First-principles data

| formula | space group | system | method | remark | result | observed |
|---|---|---|---|---|---|---|
| MgPbO3 | R3c | (11-20) surface, 5.4 Å film | hybrid DFT (HSE06) | - | theoretical energy gap 2.0 eV | - |
| tetragonal cadmium indium selenide | P-42m | neutral O at an interstitial site, 28-atom cell, from the pure elements | DFT (PBE) | - | defect formation energy -0.1 eV | - |
| monoclinic W2Mo3 | C2/m | (100)-oriented surface, 12.9 Å film | DFT (r2SCAN) | - | workfunction 4.1 eV | - |
| tetragonal Sr2HfRuO6 | I4/m | (100)-oriented surface, 5.7 Å film | DFT (PBE) | doubtful: differences from other cells or methods may come from unequal k-meshes, smearings or other settings | maximum local spin moment 0.883 Bohr magnetons | - |
| rhombohedral In5P4Sb | R3m | - | PET-OMat-S+D3(BJ) (machine-learned potential) | - | lowest ω_opt(Γ) (< 0 if imaginary) 26.28 1/cm | - |
| graphite (C) | P63/mmc | - | DFT (LDA) | without LO-TO splitting | maximum zone-center phonon frequency (no LO-TO splitting) 1612 1/cm | highest zone-centre phonon 1588 cm⁻¹ (graphite, E2u intralayer mode, IR active, infrared reflectance) |
| orthorhombic AgLiS | Cmcm | (100)-oriented surface, 4.5 Å film | PBE+D3(BJ) | - | IP 5.5 eV | - |
| SrPd2As2 | P4/nmm | - | PET-OMAD-S (machine-learned potential) | - | V/N 20 Å³ per atom | - |
| CuRh2S4 | I41/amd | Sb substituting for Cu, 1 in 4 | DFT (PBEsol) | doubtful | N(E) within ~0.4 eV of E_F 0.334 states/eV per atom | - |
| tungsten | - | (111)-oriented surface, 4.6 Å film | DFT (LDA) | - | surface formation energy 3.9 J m⁻² | W (Im-3m): mean surface energy 2.8 J/m² (crystal-vapor) |
| TiSnSi2O8 | P3m1 | - | DFT (PBEsol) | doubtful: the cell and its end members may not have kept one structure | energy of mixing ΔE_mix (reference states: TiSi3O8 and TiSn3O8, both in space group P3m1) -3.388 meV per atom | - |
| trigonal InAlAsSb | P3m1 | (11-20)-oriented surface, 13.0 Å film | DFT (PBE) | - | IP 4.9 eV | - |
| MgSiO3 | C2/m | - | rigid-ion Morse (force field) | - | isotropic shear modulus μ (Hill approximation) 81.19 GPa; E_Hill 205.2 GPa; Poisson's ratio (Hill) 0.264; v_L (polycrystal) 8.777 km/s; transverse sound velocity v_t of the polycrystalline aggregate 4.972 km/s; elastic Debye temperature θ_D 760.2 K | MgSiO3 (bridgmanite, Pnma): transverse speed of sound 6.69 km/s; MgSiO3 (enstatite, Pbca): Poisson's ratio 0.22, Debye temperature 734 K (298 K, from elastic constants); MgSiO3 (perovskite, Pnma): shear modulus 184.2 GPa (298 K, Voigt-Reuss-Hill average), longitudinal speed of sound 10.94 km/s (298 K, isotropic average); MgSiO3 (phase not stated): Young's modulus 90 GPa (ceramic) |
| Hf2TiS6 | P-1 | V substituting for Ti, 1 in 4 | PBE+D3(BJ) | doubtful | net μ_spin per cell 0.032 Bohr magnetons; maximum local spin moment 0.031 Bohr magnetons | - |
| rutile VO2 | P42/mnm | (001) surface, 5.7 Å film | DFT (PBE) | - | surface formation energy 1.0 J m⁻² | - |
| trigonal HfTi2N3 | P-3m1 | (10-10)-oriented surface, 8.0 Å film | DFT (PBE) | - | workfunction 4.1 eV | - |
| cubic Ti2MoAl | Fm-3m | neutral Ti vacancy, 32-atom cell, from the pure elements | PET-OMAD-S (machine-learned potential) | - | defect formation energy 2.9 eV | - |
| orthorhombic CaCu2O3 | Pmmn | neutral Ca vacancy, 24-atom cell, from the pure elements | SevenNet-l3i5 (machine-learned potential) | - | defect formation energy 6.6 eV | - |
| orthorhombic zirconia | Pca21 | - | DFT (r2SCAN) | - | V/N 11 Å³ per atom | volume 11.28 Å³/atom (diffraction) |
| triclinic Sn3Si3Ge2 | P1 | - | DFT (LDA) | - | N(E) within ~0.4 eV of E_F 0.280 states/eV per atom | - |
| MnO2 | - | (100) film, about 9 Å thick, with Se for the outermost O | DFT (PBEsol) | - | workfunction 5.3 eV | - |
| fluorite-type Al2Cu | - | - | DFT (PBEsol) | - | unit-cell parameter a 5.738 Å; theoretical density 4.131 g/cc; average distance from each atom to its closest neighbor 2.485 Å; shortest interatomic distance 2.485 Å | Al2Cu (θ, I4/mcm): density 4.36 g/cm³ |
| orthorhombic silicon | Cmcm | neutral H at an interstitial site, under +1% of biaxial strain in the (11-20) plane, 32-atom cell, from the pure elements | PW91 | doubtful: it includes the strain energy of another functional's geometry | defect formation energy 1.5 eV | - |
| trigonal Pb3SSeTe | P3m1 | neutral Se-on-Pb antisite defect (next to 3 S and 3 Se), 24-atom cell | DFT (r2SCAN) | - | average outward relaxation of the first-neighbor shell around the defect 0.056 Å; maximum host-atom displacement Δr_max 0.186 Å | - |